TlLiCd3O4 in Cm (on the lattice of CsLiCd3O4) was studied in HSE06 hybrid DFT (remark: without LO-TO splitting), where its highest phonon wavenumber at q = 0 (without LO–TO splitting) equals 515 cm-1.

PdAu$_2$Zn$_2$ in R$\bar{3}$m ((0001) in-plane biaxial strain of -0.5%) was studied in HSE06 hybrid DFT (remark: without LO-TO splitting), where its highest phonon wavenumber at q = 0 (without LO–TO splitting) equals 180 cm-1.

CaWO$_4$ (calcium tungstate) in P2/c (+1.6% equibiaxial strain in (100), other strain components zero) was studied in r2SCAN meta-GGA (remark: without LO-TO splitting), where its highest phonon wavenumber at q = 0 (without LO–TO splitting) equals 902 cm-1. In the lab, unstrained CaWO4 (I41/a) shows a highest zone-centre phonon of 911 cm⁻¹ (room-temperature Raman scattering).

Within PET-MAD-S 1.6 (machine-learned potential), MoWB in Cmcm (remark: without LO-TO splitting) is found to have a highest phonon wavenumber at q = 0 (without LO–TO splitting) of 598 cm-1.

InGa$_2$SbAs$_4$ in Pmm2 (cell parameters taken from InGa$_2$AlAs$_4$) was studied in r2SCAN meta-GGA (remark: without LO-TO splitting), where its highest phonon wavenumber at q = 0 (without LO–TO splitting) equals 283 cm-1.

FrTl2NbS4 in I-42m (-0.8% uniaxial strain along [110]) was studied in r2SCAN meta-GGA (remark: without LO-TO splitting), where its highest phonon wavenumber at q = 0 (without LO–TO splitting) equals 418 cm-1.

Within PET-MAD-S 1.6 (machine-learned potential), RbSnAs in P3m1 (remark: without LO-TO splitting) is found to have a highest phonon wavenumber at q = 0 (without LO–TO splitting) of 199 cm-1.

Within HSEsol, Ta$_5$Pt in Cmmm (remark: without LO-TO splitting) is found to have a highest phonon wavenumber at q = 0 (without LO–TO splitting) of 194 cm-1.